DFT results

With DFT (PBE), we obtain for Ge3Si3N8 (Imm2) an electron effective mass of 0.38 m₀. With DFT (PBEsol), we obtain for Au2Pb (Fd-3m) (+1.2% biaxial strain in the (110) plane) (remark: without LO-TO splitting) a highest phonon wavenumber at q = 0 (without LO–TO splitting) of 181 cm-1. With DFT (PBE), we obtain for hexagonal AlBe$_{2}$ClN$_{2}$ (P$\bar{6}$m2, hexagonal) a calculated band-gap energy of 0.9 eV. Calculations on orthorhombic beryllium zinc oxide (Be$_{3}$ZnO$_{4}$) (Amm2, orthorhombic) (shear strain of +3.6% between the [001] and [010] directions) with RPBE yield an electron effective mass of 0.46 m₀. With DFT (PBE), we obtain for monoclinic AsO$_{10}$PSb$_{2}$ (C2, monoclinic) ([001] axis strained uniaxially by -0.75%) a total energy per atom referenced to zero strain of 0.645 meV/atom and an axial stress under uniaxial loading (tensile positive) of -1.673 GPa. Calculations on NbZrN2 (P4/mmm) with rev-vdW-DF2 (remark: doubtful: the k-mesh, or the interpolation on it, may be too coarse) yield an electronic DOS in a window of about ±0.2 eV centered on the Fermi energy of 0.456 states/eV per atom and a Fermi-surface average of v$_{F}$ of 8.070 10⁵ m/s. With PBE+D3(BJ), we obtain for trigonal Ga$_{4}$S$_{2}$SeTe (P3m1, trigonal) a formation energy per atom of -0.5 eV per atom. With revPBE, we obtain for rhombohedral CGeSn$_{2}$ (R3m, rhombohedral) an electronic DOS in a window of about ±0.2 eV centered on the Fermi energy of 0.189 states/eV per atom and a Fermi-surface average of v$_{F}$ of 4.472 10⁵ m/s. With DFT (PBE), we obtain for rhombohedral Ge$_{7}$Si$_{3}$ (R3m, rhombohedral) a lattice parameter a of 4.012 Å, a cell length c of 49.09 Å, a ρ of 4.314 g/cm3, an average nearest-neighbour interatomic distance of 2.436 Å, a minimum first-shell distance around Ge of 2.433 Å and a d$_{max}$ from Ge to its first coordination shell of 2.496 Å. With DFT (PBEsol), we obtain for monoclinic Ge$_{3}$O$_{8}$Si (P2, monoclinic) (biaxially strained by -0.75% in the (100) plane) a total energy per atom referenced to zero strain of 1.682 meV/atom and a mean in-plane stress (negative in compression) of -3.718 GPa. Calculations on trigonal yttrium aluminum nitride (YAl$_{5}$N$_{6}$) (P$\bar{3}$m1, trigonal) (at p = 4 GPa) with DFT (r2SCAN) yield a lattice parameter a of 2.948 Å, a cell length c of 14.50 Å, a ρ of 4.686 g/cm3, an average nearest-neighbour interatomic distance of 2.066 Å, a minimum first-shell distance around N of 2.031 Å and a d$_{max}$ from N to its first coordination shell of 2.287 Å. With DFT (PBEsol), we obtain for hexagonal hafnium zirconium nitride (HfZrN$_{2}$) (P$\bar{6}$m2, hexagonal) (biaxially strained by -1.2% in the (0001) plane) a lattice parameter a of 3.104 Å, a cell length c of 5.446 Å, a ρ of 10.88 g/cm3, an average nearest-neighbour interatomic distance of 2.244 Å, a minimum first-shell distance around Hf of 2.237 Å and a d$_{max}$ from Hf to its first coordination shell of 2.237 Å. With DFT (PBE), we obtain for rock-salt NNb a volume per atom of 11 Å³/atom. Experiment gives it a volume of 10.47 Å³/atom (diffraction). Calculations on HfO2 (P42/nmc) with SevenNet-l3i5+D3(BJ) (machine-learned potential) yield a bulk modulus of 184 GPa. Measurements on HfO2 (PbCl2 type, Pnma) find a bulk modulus of 340 GPa. Calculations on InGaSe2 (R3m) (on the lattice of InGaS2) with PBE+D3(BJ) (remark: without LO-TO splitting) yield a highest phonon wavenumber at q = 0 (without LO–TO splitting) of 287 cm-1. With DFT (PBE), we obtain for CuPt-ordered InGaSb2 (R3m) (+2.4% uniaxial strain along [0001], other dimensions held) an average nearest-neighbour interatomic distance of 2.769 Å, a minimum first-shell distance around In of 2.841 Å and a d$_{max}$ from In to its first coordination shell of 2.913 Å. Calculations on cubic intermetallic MnPt$_{2}$Al (Fm$\bar{3}$m, cubic) with DFT (PBE) yield a magnetization M of 1.1 μB per atom. With PET-OMat-S (machine-learned potential), we obtain for monoclinic SiSn (C2/m, monoclinic) a θ$_{D}$^el of 304.8 K. With DFT (PBE), we obtain for monoclinic intermetallic Co$_{3}$NiCu$_{2}$ (Cm, monoclinic) a formation energy per atom of 0.1 eV per atom. With DFT (PBEsol), we obtain for cubic intermetallic NaZn$_{2}$ (Fd$\bar{3}$m, cubic) (at p = 2.5 GPa) a volume per atom of 17 Å³/atom. With RPBE, we obtain for trigonal Co$_{5}$Ge$_{3}$Ni$_{3}$Si (P3m1, trigonal) (at p = 12 GPa) an electronic DOS in a window of about ±0.4 eV centered on the Fermi energy of 0.780 states/eV per atom, a spin polarisation near the Fermi level of -5.11 % and a maximum atom-resolved spin moment of 0.270 μ_B. With LAK, we obtain for an isolated sheet of SSeW (ε$_{biax}$ = +1.6% in plane) an electron effective mass of 0.31 m₀. With DFT (PBEsol), we obtain for orthorhombic B$_{4}$GeZn (Pmmm, orthorhombic) (at p = 9 GPa) a d$_{max}$ from Zn to its first coordination shell of 2.434 Å and a dilatation ΔV/V of -5.634 %. Calculations on trigonal BInN$_{2}$ (P3m1, trigonal) with SevenNet-0 (machine-learned potential) (remark: without LO-TO splitting) yield a highest phonon wavenumber at q = 0 (without LO–TO splitting) of 1066 cm-1. With DFT (LDA), we obtain for cubic Cl$_{3}$Cu$_{4}$I (P$\bar{4}$3m, cubic) (remark: without LO-TO splitting) a highest phonon wavenumber at q = 0 (without LO–TO splitting) of 252 cm-1. Calculations on cubic strontium zirconium oxide (SrZrO$_{3}$) (Pm$\bar{3}$m, cubic) (at p = 20 GPa) with hybrid DFT (HSE06) yield a calculated direct band gap of 5.321 eV. Calculations on rhombohedral AlAs$_{2}$In$_{6}$Sb$_{5}$ (R3m, rhombohedral) with PET-OMat-S (machine-learned potential) yield a min. optical phonon freq. at Γ (imag. as negative) of 19.40 cm-1. Calculations on rhombohedral InS$_{3}$Sb (R3m, rhombohedral) with PET-OMAD-S+D3(BJ) (machine-learned potential) yield a Voigt–Reuss–Hill shear modulus of 24.48 GPa, a Young's modulus (Voigt–Reuss–Hill average) of 63.18 GPa, an elastic stiffness coefficient c$_{11}$ of 101.3 GPa, an elastic stiffness coefficient c$_{12}$ of 45.10 GPa, an elastic stiffness coefficient c$_{13}$ of 30.00 GPa and an elastic stiffness coefficient c$_{33}$ of 60.29 GPa. With CHGNet 0.3.0 (machine-learned potential), we obtain for hexagonal diamond Si (P63/mmc) (-1.2% uniaxial strain along [1-100]) a min. optical phonon freq. at Γ (imag. as negative) of 149.1 cm-1. Calculations on orthorhombic vanadium tungsten niobium sulfide (VW$_{2}$NbS$_{8}$) (Pmm2, orthorhombic) (biaxially strained by +1.5% in the (010) plane) with vdW-DF-C09 (remark: doubtful) yield an electronic DOS in a window of about ±0.4 eV centered on the Fermi energy of 0.440 states/eV per atom and a maximum atom-resolved spin moment of 0.000 μ_B. Calculations on CdGa2Bi2 (Cmmm) with r2SCAN+D3(BJ) yield a lattice parameter a of 3.391 Å, a cell length b of 24.92 Å, a cell length c of 3.091 Å, a ρ of 8.515 g/cm3 and an average nearest-neighbour interatomic distance of 2.854 Å. With DFT (LDA), we obtain for trigonal cadmium mercury zinc sulfide (CdHgZn$_{2}$S$_{4}$) (P3m1, trigonal) (biaxially strained by +2% in the (10$\bar{1}$0) plane) (remark: without LO-TO splitting) a highest phonon wavenumber at q = 0 (without LO–TO splitting) of 336 cm-1.